Simulation summary

Crystal	Space group	System	lab value	Theory	Remark	Result
cubic Rb₂BiPaO₆	#225	-	-	r²SCAN+rVV10	-	volume 15.7 Å3/atom
monoclinic Tl₄NbMoS₄	#6	-	-	rev-vdW-DF2	-	E_f -0.67 eV/atom
hexagonal MoTcP₂	#187	-	-	r2SCAN	-	ρ_calc 7.50 g/cm3; decomposition energy (negative if stable) 41 meV per atom; atomisation energy per atom 5.30 eV/atom; DOS at the Fermi level 0.36 per eV per atom
rhombohedral NaAsTe₂	#166	-	-	r²SCAN+rVV10	without LO-TO splitting	highest optical phonon frequency at Γ 196 1/cm
cubic LiYPb	#216	-	-	r2SCAN	-	volume 24.3 Å3/atom
cubic Ba₂HfZrO₆	#225	-	-	r²SCAN with spin-orbit coupling	-	r2SCAN spin splitting at the valence band maximum 0.000 meV; valence-band-edge Rashba constant calculated with r²SCAN 0.00 eV Å; energy of the split-off conduction band above the conduction band edge with the r²SCAN meta-GGA 0.161 eV; CB-edge spin splitting Δc from r2SCAN 0.000 meV; Rashba parameter at the conduction band minimum (r2SCAN) 0.00 eV Å
tetragonal Th₂Ag	#139	-	-	r2SCAN	-	total magnetic moment per atom 0.00 μ_B/atom
dolomite-type MgSn(BO₃)₂	-	-	-	r2SCAN	-	total magnetic moment per atom 0.00 μ_B/atom
orthorhombic Dy₃Hg₃Sn₂	#63	-	-	r2SCAN	-	volume 24.9 Å3/atom
orthorhombic Na₂CrSe₂	#72	-	-	HSE06	-	calculated smallest valence-to-conduction band separation at the same k-point 1.99 eV
NaGaBr3	R-3	-	-	HSE06	-	calculated smallest valence-to-conduction band separation at the same k-point 4.03 eV
orthorhombic Li₂MgH₄	#65	-	-	r²SCAN+rVV10	-	pressure coefficient of the mean refractive index 11.68 10⁻³ per GPa; maximum stress-optic coefficient 18.22 per TPa; largest longitudinal-mode acousto-optic figure of merit 4.22 10⁻¹⁵ s³/kg; maximum Brillouin figure of merit n⁷p²/(ρv) 395 10⁻⁹ m² s/kg
orthorhombic Cs₂PoSeS	#44	-	-	PBEsol	-	ε∞ 6.83; minimum optical phonon frequency at q = 0 34 1/cm; ω_max(Γ) with LO–TO splitting 242 1/cm; mean infrared-active phonon frequency 80 1/cm
rhombohedral LaNiO₃	#167	-	-	r²SCAN, harmonic	-	lowest zone-centre optical mode frequency calculated with r2SCAN (negative if imaginary) 71 1/cm; max. phonon frequency at q = 0 (r2SCAN, without NAC) 564 1/cm; lowest phonon frequency at cell-doubling wave vectors from r2SCAN (negative values denote imaginary modes) 74 1/cm; max. imag. phonon freq. (r2SCAN, listed as negative, 0 if none) 0 1/cm; highest frequency in the r²SCAN phonon dispersion 577 1/cm; r2SCAN phonon frequency averaged over all modes 299 1/cm
MgOsIr2	Imm2	-	-	r2SCAN	-	E_f -0.09 eV/atom
fluorite-type copper dialuminide	-	-	CuAl2 (θ, I4/mcm): formation enthalpy = -40.2 kJ/mol	r2SCAN	-	E_f -0.21 eV/atom
cubic Cs₂NaAlBr₆	#225	-	-	LDA	-	58.4 nm reflectivity calculated with time-dependent DFT 5.8 %; 30.4 nm reflectivity calculated with time-dependent DFT 0.33 %; absorption length at 58.4 nm (TDDFT) 17.0 nm; absorption length at 30.4 nm (TDDFT) 96.5 nm; ratio of the absorption depth at 30.4 nm to that at 58.4 nm 5.7
trigonal Pb₂SeBr₂	#164	carriers: electrons	-	PBEsol, with the gap widened to HSE06's	-	high-frequency dielectric constant with the band gap corrected to the HSE06 value 6.8; static relative permittivity εr with the bandgap opened to match HSE06 38.8
cubic Sc₂Zr₂OsPt₃	#224	-	-	r²SCAN, from the optical spectrum	-	ωp,intra 5.18 eV
rhombohedral Ag₄CoSc₃O₈	#166	-	-	r²SCAN+rVV10	-	calculated energy band gap 1.79 eV
InOCl	Pmmn	-	-	r²SCAN+rVV10	-	volume 19.4 Å3/atom
rhombohedral Ra₂Pt	#166	wavelength: 633, thickness: 10	-	r2SCAN	-	minimum plasma frequency over polarization directions 2.64 eV; reflectance at 633 nm 42 %; localised surface plasmon Q factor (−ε1/ε2) for 633 nm light 0.21; color coordinate L* 65; color coordinate a* 7; b* value 7
Ti₂GaC MAX phase	-	-	-	PBEsol	-	volume 13.3 Å3/atom
monoclinic BaP₂	#14	-	-	r²SCAN+rVV10	-	E_f -1.02 eV/atom
cubic PdTe (palladium monotelluride)	#225	-	-	r²SCAN, for the best-conducting or the mean polarisation	-	Epl of the lowest plasmon mode (best-conducting or average polarization) 16.22 eV
beta-brass (CuZn)	-	-	-	r2SCAN	-	line resistivity at 8 nm linewidth and 300 K (square cross-section, r2SCAN) 11.3 μΩ·cm
Zn2AsPSe6	R3	-	-	r²SCAN+rVV10	-	separation ΔE between the top valence band and the next lower band at the hole band edge 0.62 eV; minimum energy separation to the next conduction band for states near the CBM 0.62 eV; minimum splitting between the top two valence bands near the VBM 0.30 eV; avg. intralayer hole eff. mass 0.50 m0
tetragonal K₂TlTe₆	#139	-	-	r²SCAN+rVV10, for the best-conducting or the mean polarisation	above a zero of ε1 at 4.10 eV that is too damped to count	Epl of the lowest plasmon mode (best-conducting or average polarization) 11.95 eV
wolframite-type GaTaO4	P2/c	-	-	HSE06	-	calculated smallest valence-to-conduction band separation at the same k-point 5.38 eV
Ca4NiO6	R-3c	-	-	a learned potential, at 300 K with vibrations, on a structure that the potential relaxed and DFT didn't	-	finite-temperature volume V at 300 K (MLIP, vibrations included) 12.16 Å3/atom
orthorhombic K₂TeOF₄	#63	-	volume = 17.95 Å³/atom (diffraction)	r2SCAN	-	volume 17.5 Å3/atom
BiAlBr6	R3	temperature: 300, bands: hse06, carriers: holes, doping: 19	-	AMSET (r²SCAN's bands fitted to HSE06's, with spin-orbit coupling)	-	POP share of the total hole scattering rate at 300 K (pure crystal) 94 %; polar optical phonon scattering rate of holes in the pure crystal at 300 K 348.3 per ps; Seebeck coefficient calculated with AMSET at 300 K and a hole concentration of 10¹⁹ cm⁻³ 403 μV/K